Computed values

| crystal | symmetry | case | functional | remark | result | lab value |
|---|---|---|---|---|---|---|
| LaLuO₃ (lanthanum lutetium oxide) | P3m1 | - | GGA-PBEsol | doubtful | mean electron mass 1.17 m_e | - |
| AlIn₃Cu₄O₈ | P2/m | under an applied pressure of 2 GPa | WC | - | mean electron mass 0.48 m_e | - |
| Pb₂SeTe | - | two-dimensional (2D) nanosheet | PBE0@PBE | - | electron affinity 3.10 eV | - |
| Hf₃Si₃N₈ | P6̄ | - | GGA-PBE | doubtful | energy of formation -1.16 eV/atom | - |
| W3VSi8 | P2/m | - | PET-OMAD-S (machine-learned potential) | without LO-TO splitting | top optical phonon 423 cm-1 | - |
| NbLi₄KO₅ | P1̄ | +3% (001) biaxial strain, out-of-plane dimension fixed | GGA-PBEsol | - | theoretical band gap 3.90 eV | - |
| PbSiGe₂ | P3m1 | - | GGA-PBE | - | lattice constant a 4.203 Å; lattice constant c 7.073 Å; density 5.839 g/cm³; mean distance to the nearest neighbour 2.521 Å; shortest distance from Ge to its first shell of neighbours 2.434 Å; longest distance from Ge to its first shell of neighbours 2.775 Å | - |
| MoW₃S₈ | Imm2 | - | PET-MAD-S 1.6+D3(BJ) (machine-learned potential) | - | volume 17.9 Å³/atom | - |
| Al₄Ga₄N₇P | Cm | -1.2% equibiaxial strain in (010) | GGA-PBEsol | - | energy relative to the unstrained cell 3.701 meV/atom; mean in-plane stress, positive in tension -4.091 GPa | - |
| Zn₄SSeTe₂ | R3m | - | MACE-MPA-0 (machine-learned potential) | - | shear modulus (Hill average) 20.70 GPa; Young's modulus (Hill average) 54.15 GPa; elastic constant C11 78.81 GPa; elastic constant C12 32.91 GPa; elastic constant C13 26.22 GPa; elastic constant C33 95.12 GPa | - |
| Ga₅CoSc | P4/mmm | with the lattice vectors of YCoGa₅ | GGA-PBE | - | density of states within about 0.2 eV of the Fermi level 0.337 states/eV per atom | - |
| rock-salt tin selenide | Fm3̄m | - | DFT-LDA | - | volume 25.6 Å³/atom | volume = 27.27 Å³/atom (diffraction) |